Calculated properties

Q: What does TASK give for zirconium-site molybdenum (Mo_Zr) (8-fold site) in Zr₃GeO₈ in No. 121 (sublattice concentration 1/6)?
A: The M_tot per cell is 2.002 μ_B and the maximum local spin moment is 1.813 μ_B.

Q: What does SevenNet-l3i5 (machine-learned potential) give for Cu2ZnAlGa in Fmm2?
A: The polycrystalline transverse sound velocity is 1.906 km/s and the θD from the mean sound velocity is 260.6 K.

Q: What does r2SCAN+D3(BJ) give for Mo₂SSe₃ in No. 156?
A: The a-axis lattice constant is 3.268 angstrom and the unit-cell edge length c is 12.83 angstrom.

Task: estimate the PET-OMAD-S (machine-learned potential) result for the (010) surface of Sr2HfTe4 in Pbam (19.7 Å film).
Answer: surface energy per unit area 0.5 J/m2

Task: estimate the DFT (LDA) result for nickel-site aluminum (Al_Ni) (site 5 of 5) in Cu₂Ni₅Co₃ in No. 156 (6.67% Al-doped).
Answer: D(E) averaged from about 0.4 eV below to about 0.4 eV above EF 1.162 states/eV per atom, spin polarization P close to the Fermi level -57.83 %, M_tot per cell 21.6 μ_B and maximum local spin moment 1.638 μ_B

Q: What does hybrid DFT (HSE06) give for the (11-20) surface of Ti2Ir3Sn2 in R3m (4.4 Å film)?
A: The theoretical band gap Eg is 0.0 eV.

Q: What does DFT (r2SCAN) give for silver-site zinc (Zn_Ag) in AlCuAg₂Sc₄ in No. 166 (sublattice concentration 1/8)?
A: The a-axis lattice constant is 4.758 angstrom, the unit-cell edge length c is 23.29 angstrom, the average bond length at the dopant site (14 nearest neighbors) is 3.072 angstrom and the atomic volume change ΔΩ/Ω0 is -0.584 %.

Task: estimate the r2SCAN-L result for Sc₃SbSe₂ in No. 15.
Answer: D(E) averaged from about 0.4 eV below to about 0.4 eV above EF 0.597 states/eV per atom

Q: What does DFT-PBEsol give for a TlOsO₃(112̄0) slab in No. 148 (8.2 Å thin film)?
A: The surface energy per unit area is 0.6 J/m2.

Q: What does vdW-DF-C09 give for Nb₂CaSrO₆ in No. 121 (remark: doubtful: it includes the strain energy of another functional's geometry)?
A: The ΔEf is -3.1 eV atom⁻¹.

In the lab, GaCuO2 (R-3m) shows a band gap of 2.55 eV (powder, optical absorption).
Task: estimate the vdW-DF3-opt1 result for α-GaCuO₂.
Answer: theoretical largest Eg near the Fermi energy 0.922 eV and theoretical HOMO-LUMO gap 0.922 eV

Task: estimate the hybrid DFT (HSE06) result for the (100) surface of FeCoPd2 in I4/mmm (7.5 Å film) (remark: doubtful: it includes the strain energy of another functional's geometry).
Answer: surface energy per unit area 1.7 J/m2

Q: What does hybrid DFT (HSE06) give for Cd3SSe2 in Cc?
A: The ΔEf is -0.8 eV atom⁻¹.

Q: What does hybrid DFT (HSE06) give for the (11-20) surface of LaFeO3 in R-3c (5.4 Å film)?
A: The maximum local spin moment is 3.961 μ_B.

Task: estimate the DFT (r2SCAN) result for ruthenium-site rhodium (Rh_Ru) in RuO₂ in No. 205 (sublattice concentration 1/8).
Answer: D(E) averaged from about 0.4 eV below to about 0.4 eV above EF 0.464 states/eV per atom

Task: estimate the r2SCAN+SOC result for a CuBaSi(001) slab in No. 198 (6.5 Å thin film).
Answer: electron work function 2.8 eV

Task: estimate the HLE17 result for cadmium-site indium (In_Cd) in ZnCdMgO₃ in No. 12 (25% In-doped).
Answer: theoretical largest Eg near the Fermi energy 1.347 eV and theoretical HOMO-LUMO gap 0.000 eV

Q: What does DFT (r2SCAN) give for aluminum-site beryllium (Be_Al) in A15 AlV₃ (sublattice concentration 1/8)?
A: The D(E) averaged from about 0.4 eV below to about 0.4 eV above EF is 1.380 states/eV per atom.

Q: What does HSE06+D3(BJ) give for YPSe4 in P-1 (remark: doubtful)?
A: The hole conductivity effective mass (directional harmonic mean) is 1.061 m0.

Task: estimate the AM05 result for a neutral nitrogen interstitial defect (Nᵢ) in Pd₄Pt₂La₂B in No. 139 (36-site supercell).
Answer: D(E) averaged from about 0.4 eV below to about 0.4 eV above EF 0.297 states/eV per atom

Task: estimate the DFT (LDA) result for magnesium-site indium (In_Mg) (site 1 of 3) in Ga₆ZnMg₅ in No. 71 (sublattice concentration 1/15).
Answer: D(E) averaged from about 0.4 eV below to about 0.4 eV above EF 0.348 states/eV per atom

Q: What does DFT (r2SCAN) give for silicon-site manganese (Mn_Si) in Mn5Si3-type Zr₅Si₃ (sublattice concentration 1/12)?
A: The substitutional energy is 2.8 eV.

Task: estimate the hybrid DFT (HSE06) result for a TaTi₂Hf₃N₆(010) slab in No. 12 (14.0 Å thin film).
Answer: D(E) averaged from about 0.2 eV below to about 0.2 eV above EF 0.312 states/eV per atom

Task: estimate the hybrid DFT (HSE06) result for a CeBaN₂(112̄0) slab in No. 194 (7.3 Å thin film).
Answer: conduction band minimum below the vacuum level 1.0 eV